Computed values

crystal	space group	system	functional	remark	result	experiment
Li9BiSb2	Immm, No. 71	+1.5% biaxial strain in the (001) plane	HSE06	doubtful: the step to a band edge, which was taken from another method's bands, may not hold here	calculated minimum direct energy gap 1.156 eV	-
LuNbSe4	C2/c	+1% biaxial strain in the (001) plane	MGGAC	-	calculated minimum direct energy gap 0.610 eV	-
KCuBi2O2S2	P-4m2, No. 115	-	r2SCAN+rVV10	-	calculated minimum direct energy gap 1.209 eV	-
Ga5P3As2	C2, No. 5	-	HSE06@PBE	-	calculated minimum direct energy gap 2.084 eV	GaP0.6As0.4 (alloy, F-43m): smallest direct gap 2.16 eV (polycrystal, 1e+17 carriers per cm³, 300 K, electroreflectance)
CSe2	Pa-3, No. 205	at 2 GPa	HSE06	-	calculated minimum direct energy gap 2.936 eV; directionally averaged hole effective mass (harmonic mean) 0.812 mₑ	-
LaScAl2O6	P4/mmm, No. 123	at 9 GPa	LDA	-	calculated minimum direct energy gap 2.512 eV	-
AlGa3O6	R3, No. 146	-	HSE06@PBE	-	calculated minimum direct energy gap 5.276 eV	Al0.5Ga1.5O3 (alloy, monoclinic beta, C2/m): band gap 5.15 eV (film, XPS energy loss onset)
Al3In2As2Sb3	Cm, No. 8	-	r2SCAN+D3(BJ)	-	calculated minimum direct energy gap 1.009 eV	-
SrNiO3	P63mc	-1.5% biaxial strain in the (11-20) plane	HSE06	-	calculated minimum direct energy gap 3.209 eV; ΔE vs. the undeformed cell 3.923 meV per atom; mean in-plane stress σ∥ (positive = tensile) -3.282 GPa	-
PtTl2F6	P-3m1, No. 164	+3% uniaxial strain along [1-100]	HSE06	-	calculated minimum direct energy gap 3.943 eV; median photon energy hν for optical transitions 8.563 eV	-
In6AlAs2Sb5	Cm	-	HSE06	-	calculated minimum direct energy gap 0.395 eV	-
In2TiCl6	P-3m1	-	r2SCAN	-	calculated minimum direct energy gap 1.645 eV	-